Simulation summary

Experimentally, In0.75Al0.25P (alloy, P63mc) has a band gap of 2.05 eV (nanostructure, 300 K, cathodoluminescence). We ran TASK on tetragonal ordered In0.75Al0.25P in #115 and found that its calculated smallest direct gap is 2.310 eV. We ran revPBE0 on hexagonal ordered Mg0.75Cd0.25O in #187 (in the Mg3ZnO4 lattice) and found that its calculated smallest direct gap is 4.059 eV. We ran r²SCAN on KAuSe2 in P4/mbm and found that its calculated smallest direct gap is 1.328 eV. When tetragonal Rb2Sc2F4Br3Cl in #107 (-1.5% isotropic strain within the (001) plane) is calculated with AM05, the calculated smallest direct gap is 3.553 eV.